According to r²SCAN, a bismuth atom occupying an arsenic lattice site in Ag2AsInTe4 (I-4) (1/4 substitution) has a substitution energy of -0.69 eV.

At the TASK level, Li2MgS3SeSi (Cm) (remark: doubtful) shows a hole effective mass (harmonic mean over directions) of 1.466 m0.

At the vdW-DF3-opt1 level, a neutral vacant palladium site in InPdPtY (P6_3mc) (32-atom supercell, elemental reference states) (remark: doubtful: it includes the strain energy of another functional's geometry) shows a defect formation energy of 1.57 eV.

According to PBEsol, a neutral vacant oxygen site (next to 2 Mg, 1 Sn and 1 Zn) in ordered Mg1.5Zn0.5SnO4 (Imm2) (28-atom supercell, elemental reference states) has a defect formation energy of 4.45 eV.

At the r²SCAN level, Sn substituting for Al in Sr3Al2Si2 (C2/m) (1 in 10) shows a unit cell dimension a of 6.428 Å, a lattice parameter b of 19.25 Å, a cell length c of 4.208 Å, a mean distance between the dopant and its 3 nearest neighbours of 2.670 Å and a relative variation of the volume per atom of 0.558 %.

At the r²SCAN level, Au3CsRb2Sb2 (C2/m) shows a strong optical absorption onset E_onset at 10 μm⁻¹ of 1.972 eV, a reflectance at 589 nm of 40.54 %, a refractive index at a wavelength of 589 nm of 4.294, a k (589 nm) of 0.927, a refractive index at a wavelength of 193 nm of 1.250 and a k (193 nm) of 1.297.

According to r²SCAN, a lithium atom occupying an aluminum lattice site in pseudobrookite-type dialuminium titanium pentaoxide (1/12 substitution) (remark: doubtful: the moment doesn't fit the electron count, so bands are partly filled on this k-mesh) has a net spin magnetic moment per cell of 1.889 μB and a maximum spin magnetic moment on a single atom of 0.616 μB.

At the PBEsol level, Al2NiRu2 (P4/m) shows a density of states within about 0.4 eV of the Fermi energy of 0.658 states/eV per atom.

At the PBEsol level, a tin atom occupying an antimony lattice site in Sb2Sr2Zn (Ibam) (1/12 substitution) (remark: doubtful: it relaxed to a cell whose proportions differ from the given one's by over 8%) shows a substitution energy of 1.15 eV.

According to HSE06, a silicon atom occupying a bismuth lattice site in BiI6InNa2 (R3) (1/4 substitution) has a calculated largest energy gap near the Fermi level of 1.378 eV and a calculated energy separation between the highest filled and lowest empty states of 0.000 eV.

At the HSE06 level, the Ag2GeHgSe2Te2 (110) surface (Fmm2) (9.2-Å-thick slab) shows a calculated minimum vertical band gap of 1.680 eV.

According to HISS, CdPbSe4Zn2 (I-4) has a calculated minimum vertical band gap of 2.807 eV.

At the SevenNet-l3i5 (machine-learned potential) level, GeLa3Pd3 (Imm2) shows a ΔHf of -0.88 eV/atom.

Experimentally, Mg2Si (Fm-3m) has a band gap of 0.77 eV (antifluorite, 0 K, indirect). According to HSE06, β-dimagnesium silicide has a calculated largest energy gap near the Fermi level of 0.573 eV and a calculated energy separation between the highest filled and lowest empty states of 0.573 eV.

At the HSE06 level, a neutral vacant potassium site in CFKMnO3 (P-6c2) (42-site supercell) (remark: not the ground state) shows a calculated largest energy gap near the Fermi level of 4.366 eV, a calculated energy separation between the highest filled and lowest empty states of 0.000 eV, a net spin magnetic moment per cell of 29 μB and a maximum spin magnetic moment on a single atom of 4.507 μB.

According to r²SCAN, the As2BaHf (11-20) surface (P6_3/mmc) (4.0-Å-thick slab) has an average nearest-neighbor distance of 2.771 Å, a slab thickness between the outermost nuclei of 2.605 Å and a shortest interatomic distance of 2.604 Å.

According to SCAN+rVV10, ordered Hf2TiSi1.5Ge0.5 (Amm2) has a ΔHf of -0.80 eV/atom.

According to HSE06, Cd5HgSSe5 (R3) has a calculated largest energy gap near the Fermi level of 1.373 eV and a calculated energy separation between the highest filled and lowest empty states of 1.373 eV.

According to r²SCAN, a neutral vacant zirconium site in BCrZr (P4/nmm) (24-site supercell) (remark: doubtful) has a net spin magnetic moment per cell of 1.836 μB.

At the SevenNet-0 (machine-learned potential) level, a rhodium atom occupying a silicon lattice site in Nb3Si2 (P4/mbm) (1/12 substitution) shows a substitution energy of 1.02 eV.

At the HSE06 level, a (110)-oriented film of Ca5In4Zn (approximately 8 Å thick, with Cd on the outermost In sites) shows a calculated energy band gap of 0.00 eV.

At the HSE06 level, AsBaCuOSr (Pm) shows a modulus of rigidity (Hill average) of 32.74 GPa, a modulus of elasticity (Hill average) of 82.21 GPa, an enthalpy of mixing ΔH_mix from the P21/m end members Ba2CuAsO and Sr2CuAsO of 10.98 meV/atom, a Poisson's ratio (Hill) of 0.255, a longitudinal wave speed cL in a polycrystal of 4.263 km/s and a polycrystalline transverse sound velocity of 2.443 km/s.

According to OFR2, GaMgPd2Sr (I-4m2) has a density of states within about 0.4 eV of the Fermi energy of 0.458 states/eV per atom.

In the lab, Cr (Im-3m) shows a band gap of 0 eV (a metal, no gap). At the MS1 level, bcc elemental chromium shows a calculated energy band gap of 0.00 eV.